Computed values

marcasite-type RuAs2 (Pnnm) | PBE+D3 | average volume per atom: 16.6 Å³ per atom; vs expt.: volume = 16.61 Å³/atom (diffraction)
In2Na2GeS6 (Cc) | HSE06 | average volume per atom: 25.9 Å³ per atom; vs expt.: volume = 25.07 Å³/atom (293 K, diffraction)
siderite (FeCO3) (R-3c) | r2SCAN+D3 (remark: D3 may have made this false) | average volume per atom: 9.6 Å³ per atom; vs expt.: volume = 9.76 Å³/atom (diffraction)
Sn2P2S6 (Pc) | rev-vdW-DF2 | average volume per atom: 22.9 Å³ per atom; vs expt.: volume = 22.86 Å³/atom (diffraction)
MoBr3 (Pmmn) | PBEsol | average volume per atom: 29.8 Å³ per atom; vs expt.: volume = 28.53 Å³/atom (diffraction)
AlBr3 (P21/c) | HSE06+D3 | average volume per atom: 31.6 Å³ per atom; vs expt.: volume = 33.86 Å³/atom (diffraction)
SiI4 (Pa-3) | MACE-MPA-0 (a learned potential that was trained on PBE), at its own relaxed structure and not DFT's | average volume per atom: 54.6 Å³ per atom; vs expt.: volume = 42.98 Å³/atom (diffraction)
ZrLa2S5 (Pnma) | LAK | average volume per atom: 23.2 Å³ per atom; vs expt.: volume = 21.71 Å³/atom (100 K, diffraction)
Na2ZnGe2Se6 (I4/mcm) | r2SCAN+D4 | average volume per atom: 25.7 Å³ per atom; vs expt.: volume = 25.62 Å³/atom (293 K, diffraction)
3R-InCuO2 | LAK | average volume per atom: 14.2 Å³ per atom; vs expt.: volume = 13.60 Å³/atom (diffraction)
Cd12Ge17B8O58 (P-4) | PBEsol | average volume per atom: 11.1 Å³ per atom; vs expt.: volume = 11.02 Å³/atom (293 K, diffraction)
iridarsenite (IrAs2) (P21/c) | LAK | average volume per atom: 18.2 Å³ per atom; vs expt.: volume = 17.34 Å³/atom (diffraction)
CsSbSe2 (P21/c) | PBEsol | average volume per atom: 34.6 Å³ per atom; vs expt.: volume = 35.65 Å³/atom (diffraction)
ThCr2Si2-type Pd2LaAs2 | HSE06 | average volume per atom: 19.4 Å³ per atom
alpha-P4S3 (Pnma) | vdW-DF3-opt2 | average volume per atom: 23.5 Å³ per atom; vs expt.: volume = 24.29 Å³/atom (diffraction)
tetragonal KN3 (I4/mcm) | r2SCAN+rVV10 | average volume per atom: 15.8 Å³ per atom; vs expt.: volume = 16.62 Å³/atom (diffraction)
tetragonal SrC2 | PBEsol | average volume per atom: 18.4 Å³ per atom; vs expt.: volume = 19.09 Å³/atom (diffraction)
stannite-type SnCdCu2Se4 | PBE+D3 | average volume per atom: 24.3 Å³ per atom; vs expt.: volume = 24.26 Å³/atom (diffraction)
Ga3Co (P42/mnm) | OFR2 | average volume per atom: 15.1 Å³ per atom; vs expt.: volume = 15.60 Å³/atom (diffraction)
Hg3Cs2S4 (Ibam) | r2SCAN | average volume per atom: 30.1 Å³ per atom; vs expt.: volume = 29.19 Å³/atom (293 K, diffraction)
Nb3KO8 (Cmcm) | r2SCAN0 | average volume per atom: 14.9 Å³ per atom; vs expt.: volume = 14.91 Å³/atom (diffraction)
Na2In2SiS6 (Cc) | AM05 | average volume per atom: 25.7 Å³ per atom; vs expt.: volume = 24.43 Å³/atom (293 K, diffraction)
Cd4P2I3 (Pbca) | B3LYP | average volume per atom: 31.6 Å³ per atom; vs expt.: volume = 28.83 Å³/atom (diffraction)
omeiite (OsAs2) (Pnnm) | PBEsol | average volume per atom: 16.8 Å³ per atom; vs expt.: volume = 16.82 Å³/atom (diffraction)
SnCu2Tl2S4 (Ibam) | PBE+D3 (remark: D3 may have made this false) | average volume per atom: 23.6 Å³ per atom; vs expt.: volume = 22.58 Å³/atom (175 K, diffraction)
InYBa2Te5 (Cmc21) | HSE06 | average volume per atom: 36.8 Å³ per atom; vs expt.: volume = 35.49 Å³/atom (153 K, diffraction)
cubic ZnKF3 | SCAN | average volume per atom: 13.1 Å³ per atom; vs expt.: volume = 13.29 Å³/atom (diffraction)
Pb (Fm-3m) | r2SCAN+D4 | average volume per atom: 30.7 Å³ per atom; vs expt.: volume = 30.32 Å³/atom (diffraction)
CaAlSiN3 (Cc) | HSE06 | average volume per atom: 11.6 Å³ per atom
α-ThC2 | BEEF-vdW | average volume per atom: 15.8 Å³ per atom; vs expt.: volume = 14.69 Å³/atom (diffraction)
Y5Si3 (P63/mcm) | PBE | average volume per atom: 24.7 Å³ per atom
pyrite-type CoSe2 | HSEsol | average volume per atom: 16.6 Å³ per atom; vs expt.: volume = 16.76 Å³/atom (diffraction)